DFT results

formula & symmetry & system & functional & remark & result & measured \\
\hline
Y6Ge4SiTe & Pmmn, No. 59 & - & r2SCAN meta-GGA & - & compression modulus 75 GPa & - \\
ZnPtSe2 & P42/mmc & - & r2SCAN+rVV10 & - & formation energy per atom -0.49 eV/atom & - \\
MgHfGe3O9 & R-3, No. 148 & - & r2SCANh & - & formation energy per atom -2.43 eV/atom & - \\
Cs4Li3MgSbTe3 & P2_1/m, No. 11 & - & HSE06+D3 & - & net magnetic moment μ 0.00 μB per atom & - \\
SrB5C2N2H3 & Cmc2_1, No. 36 & - & r2SCAN meta-GGA & - & average volume per atom 9.4 A^3/atom & - \\
Si9O17 & Immm, No. 71 & ion: Cu, by: interstitial, directions: 1 & r2SCAN (on a learned potential's structures, which DFT didn't relax again where its forces were small, with any size correction from that potential's own relaxations) & - & diffusion barrier of interstitial copper along the most favourable path 0.95 eV & - \\
TlCrReO8 & P-3, No. 147 & - & r2SCAN+rVV10 & - & formation energy per atom -1.48 eV/atom & - \\
Ta2NbC3 & P6_3/mmc, No. 194 & - & r2SCAN meta-GGA & - & net magnetic moment μ 0.00 μB per atom & - \\
Fe13Pt3 & Amm2, No. 38 & - & r2SCAN meta-GGA & - & highest magnetic moment on any atom 3.03 μ_B; J_s 2.21 T; absolute value of the spin polarization at E_F 50 %; ferromagnetic stabilization energy relative to the lowest competing magnetic order 87 meV per magnetic atom & - \\
Ti3Si2N6 & R-3m, No. 166 & - & r2SCAN meta-GGA & - & modulus of rigidity (G) 90 GPa; Young's modulus of elasticity 215 GPa & - \\
BaLa11 & P-3m1, No. 164 & - & r2SCAN+rVV10 & the magnetic order is undecided & net magnetic moment μ 0.01 μB per atom & - \\
FeB-type MnB & Pnma, No. 62 & - & r2SCAN meta-GGA & - & average volume per atom 8.3 A^3/atom & volume = 8.59 Å³/atom (300 K, diffraction) \\
Na2Ba4C12H7 & P-3m1, No. 164 & - & r2SCAN+rVV10 & - & modulus of rigidity (G) 47 GPa; Young's modulus of elasticity 115 GPa & - \\
Cu3Sn4I & C2/m & - & r2SCAN+rVV10 & - & formation energy per atom 0.02 eV/atom & - \\
Hf3N4(130) & Cmcm, No. 63 & - & r2SCAN meta-GGA & - & specific surface energy 1.80 J m-2 & - \\
K5Tl3O(011) & Immm, No. 71 & - & r2SCAN+rVV10 & - & specific surface energy 0.27 J m-2 & - \\
Gd5Ru2O12 & C2/m, No. 12 & - & r2SCAN meta-GGA & - & net magnetic moment μ 0.00 μB per atom & - \\
VF4 & C2/c, No. 15 & - & r2SCAN+U+rVV10 & - & modulus of rigidity (G) 14 GPa; Young's modulus of elasticity 35 GPa & - \\
BaHg2S3 & C2, No. 5 & - & r2SCAN+rVV10 & - & density 6.20 g cm⁻³; decomposition energy (negative if stable) 77 meV per atom; E_coh 3.10 eV/atom & - \\
Ba2PdPb & P21/m & (10-1) surface & DFT (PBEsol) & - & workfunction 2.41 eV & - \\
RuSeS & P2_13, No. 198 & - & r2SCAN meta-GGA & - & formation energy per atom -0.60 eV/atom & - \\
orthorhombic SrZrO3 & Pnma, No. 62 & - & HSE06 hybrid DFT & - & computed smallest direct gap 5.34 eV & - \\
Sr2La3In2TaO12 & P-1, No. 2 & - & r2SCAN meta-GGA & - & formation energy per atom -3.07 eV/atom & - \\
V3WRe5Al(100) & I4/mmm, No. 139 & - & r2SCAN meta-GGA & - & specific surface energy 3.35 J m-2 & - \\
ScZr5ZnSb & Immm, No. 71 & - & r2SCAN+rVV10 & - & compression modulus 100 GPa & - \\
Sc5Te4Se4(001) & C2/m, No. 12 & - & r2SCAN+rVV10 & - & specific surface energy 0.29 J m-2 & - \\
Cs2AgVTeS3 & Cc, No. 9 & neutral vacancy on the Ag sublattice & r2SCAN meta-GGA & - & net magnetic moment of the vacancy supercell relative to the pristine supercell 1 μ_B & - \\
CuAsTe & Pnma & (100) surface, sites: 1 & RPA, on RPBE's structures & - & hydrogen adsorption energy in the random phase approximation 0.89 eV & - \\
Ta7TlTe2 & P4/mmm, No. 123 & - & r2SCAN+rVV10 & - & net magnetic moment μ 0.00 μB per atom & - \\
LiCa7Mg16F48 & P1, No. 1 & - & r2SCAN meta-GGA & - & modulus of rigidity (G) 32 GPa; Young's modulus of elasticity 83 GPa & - \\
AcCuTe2 & R-3m & - & r2SCAN+rVV10 & - & net magnetic moment μ 0.00 μB per atom & - \\
Ba16Ag15Sb15PH & Amm2, No. 38 & - & HSEsol & - & average volume per atom 30.3 A^3/atom & - \\